DFT results

Formula, Symmetry, System, experiment, Method, Remark, Static dielectric constant ε_0
anatase TiO2, I41/amd, -2% biaxial strain in the (001) plane, "unstrained TiO2 (anatase, I41/amd): static permittivity 31 (average over directions)", r2SCAN+D3(BJ), -, 34
BAlN2, "P3m1, trigonal", -, -, PBE, -, 10
hexagonal GaN, -, +2% biaxial strain in the (0001) plane, "unstrained GaN (hexagonal, P63mc): static permittivity 9 (298 K)", PBEsol, -, 11
NaMgP, P63mc, +2.25% biaxial strain in the (0001) plane, -, LDA, doubtful, 12
SnGeSi2O8, "P2/m, monoclinic", -, -, PBE, -, 13
Mg2GeSiN4, "Pc, monoclinic", -, -, PBEsol, -, 9
ordered Hf0.5Zr0.5O2, "P-4m2, tetragonal", +1.2% shear strain between [001] and [110], "Hf0.5Zr0.5O2 (alloy, Pca21): static permittivity 33.66 (at 100 kHz, 12 nm ALD ferroelectric film between TiN electrodes, annealed at 500 °C, from butterfly-shaped voltage sweep, capacitance-voltage)", PBEsol, -, 54
LiH, "Fm-3m, cubic", +1% uniaxial strain along [111], unstrained LiH (Fm-3m): static permittivity 12.9, LDA, -, 14